Calculated properties

orthorhombic lead bromide by BLYP → atomic volume 60.5 A^3/atom; vs experiment: volume 30.34 Å³/atom (diffraction)
CsCl-type TiOs by r²SCAN-L → atomic volume 14.8 A^3/atom; vs experiment: volume 14.47 Å³/atom (diffraction)
BaNd2ZnO5 in I4/mcm by hybrid DFT (HSE06) (remark: 4f levels left out) → calculated direct band gap 4.74 eV
zircon-type yttrium arsenate in I4_1/amd by MS2 → enthalpy of formation -2.55 eV per atom